Computed values

PBEsol run on TaSbO5 (P1, No. 1), P1-type order, 67% pairs of dissimilar atoms finished: volume = 13.8 Å3/atom
PET-OMat-S (machine-learned potential) run on B1 lithium chloride, ε_[001] = -1.6%, uniaxial finished: volume = 16.9 Å3/atom; vs expt.: unstrained LiCl (Fm-3m): volume 17.00 Å³/atom (diffraction)
PBEsol run on Ga3V3N8 (P-6, No. 174) finished: volume = 12.8 Å3/atom
PBE run on ordered YIn0.5Ga0.5O3 (P-6m2, No. 187) (remark: without LO-TO splitting) finished: highest phonon wavenumber at q = 0 (without LO–TO splitting) = 664 cm^-1
GW (G₀W₀@PBE) run on cubic strontium tin oxide finished: theoretical energy band gap = 3.12 eV; vs expt.: SrSnO3 (perovskite, Pnma): optical gap 4.06 eV
r2SCAN run on YTlO3 (R32, No. 155) finished: hole eff. mass (directional harmonic avg.) = 1.925 m_e, G_Hill = 43.24 GPa, VRH Young's modulus = 117.7 GPa, elastic modulus C11 = 228.5 GPa, elastic modulus C12 = 132.7 GPa
LDA (VWN) run on GdCo3B2 (P6/mmm, No. 191), ε_[0001] = +3%, uniaxial finished: total magnetic moment per atom = 1.15 Bohr magnetons per atom; vs expt.: unstrained GdCo3B2 (P6/mmm): saturation moment per atom 1.07 μB
rVV10 run on PbAs2S2Te2 (R-3m) (remark: without LO-TO splitting) finished: highest phonon wavenumber at q = 0 (without LO–TO splitting) = 239 cm^-1
rev-vdW-DF2 run on ordered GeTe0.5Se0.5 (Pmc21, No. 26), ε_[100] = -2.4%, uniaxial finished: maximum first-shell Te–neighbour separation r_max = 2.828 angstrom, average lateral strain = 1.009 %
PBEsol run on GaAl3N4 (Cm), P3m1 order finished: ΔE relative to the Pm ordered structure (38% unlike pairs) = 1.111 meV/atom
MACE-MPA-0 (machine-learned potential) run on HfZrTiSe6 (P3m1, No. 156) finished: lowest optical phonon frequency at Γ (imaginary shown as negative) = 31.86 cm^-1
vdW-DF2 run on ordered W0.5Mo0.5S1.75Se0.25 (Pm, No. 6), -2.4% equibiaxial strain in (001), other strain components zero finished: theoretical energy band gap = 0.95 eV